boron nitride (space group Fmm2, #42), biaxial ε∥ = +0.75%, (010) plane / rev-vdW-DF2 / average volume per atom 9.1 Å³/atom [experimental value: unstrained BN (F-43m): volume = 5.91 Å³/atom (diffraction)]